1. spinel zinc thiochromite: SCAN net magnetic moment 0.86 μB/atom; vs measured: saturation moment per atom 0.8571 μB (single crystal, in a saturating field, 1.5 K, pulsed-field magnetisation)